Formula	Symmetry	System	Functional	Remark	Formation energy per atom [eV/atom]	lab value
rhombohedral PbSrNa$_2$I$_6$	R3	-	PET-OMat-S (machine-learned potential)	-	-1.33	-
triclinic Cd$_5$ZnS$_4$Te$_2$	P1	-	DFT (r2SCAN)	-	-0.72	-
trigonal MgBa$_2$S$_3$	P$\bar{3}$m1	-	vdW-DF-C09	-	-2.16	-
orthorhombic SnZnPtRh	Pmmm	-	PET-MAD-S 1.6 (machine-learned potential)	-	-0.47	-
rhombohedral Mg$_2$AsH	R$\bar{3}$m	-	DFT (PBEsol)	-	-0.23	-
rhombohedral HfSeH$_2$	R3m	-	TM	-	-0.86	-
orthorhombic InMnNO	Pmc2$_1$	-	DFT (PBEsol)	not the ground state	-0.53	-
tetragonal AlGaCu	P4/nmm	-	SOGGA	doubtful: it includes the strain energy of another functional's geometry	-0.12	-
BaSrZnSb2	Cmc21	-	hybrid DFT (HSE06)	-	-1.00	-
tetragonal Co$_3$Ta$_8$Si	P422	-	DFT (PBEsol)	-	-0.36	-
tetragonal CdMg$_2$O$_3$	I4/mmm	-	hybrid DFT (HSE06)	doubtful: it includes the strain energy of another functional's geometry	-2.13	-
trigonal Bi$_2$Ca$_2$Ba	P$\bar{3}$m1	-	PBEsol+D3(BJ)	-	-0.94	-
rhombohedral Ga$_2$InBAs$_4$	R3m	-	DFT (LDA)	-	-0.04	-
cubic Ru$_4$CrTa$_3$	Im$\bar{3}$m	-	AM05	-	-0.20	-
orthorhombic AgCNS	-	-	DFT (r2SCAN)	-	0.18	AgCNS (C2/c): formation enthalpy = 88 kJ/mol (298 K)
tetragonal Zn$_2$Hg$_2$PbSe$_5$	I$\bar{4}$m2	-	hybrid DFT (HSE06)	-	-0.51	-
cotunnite-type zirconium oxide	-	-	r²SCAN+D3(BJ)	doubtful: it includes the strain energy of another functional's geometry	-3.71	ZrO2 (baddeleyite, P21/c): formation enthalpy = -1100.6 kJ/mol (298 K)
Be2Sn2P3Sb	C2	-	PET-MAD-S 1.6 (machine-learned potential)	-	-0.20	-
Na2Be2SbAs	P-3m1	2 + 2 superlattice	r²SCAN+D3(BJ)	-	-0.37	-
Cu3TaS3Te	R3m	-	PET-MAD-S 1.6 (machine-learned potential)	-	-0.65	-
Cd4S2SeTe	R3m	-	DFT (PBEsol)	-	-0.53	-
tetragonal Pb$_4$S$_2$SeTe	I$\bar{4}$2m	-	DFT (r2SCAN)	-	-0.40	-
LiZnAs	P63/mmc	-	DFT (PBEsol)	-	-0.39	-
monoclinic AgCuIn$_2$	Pm	-	hybrid DFT (HSE06)	-	0.01	-
C15 ZrCr$_2$	-	-	PET-OMat-S (machine-learned potential)	-	-0.04	-
Y2RuNiZn	Imm2	-	PET-OMat-S (machine-learned potential)	-	-0.43	-
orthorhombic Cd$_3$Mg$_2$O$_5$	Imm2	-	hybrid DFT (HSE06)	-	-1.66	-
tetragonal silver indium ditelluride	P$\bar{4}$m2	-	DFT (LDA)	-	-0.21	AgInTe2 (I-42d): formation enthalpy = -123 kJ/mol
orthorhombic HgZn$_3$Se$_4$	Amm2	-	PET-MAD-S 1.6 (machine-learned potential)	-	-0.64	-
monoclinic SnIn$_3$Ca$_2$	Cm	-	hybrid DFT (HSE06)	-	-0.45	-
BaCaLaNbO6	Cm	-	WC	-	-3.07	-
tetragonal AlPdMg$_5$	P4/mmm	-	r²SCAN-L	-	-0.22	-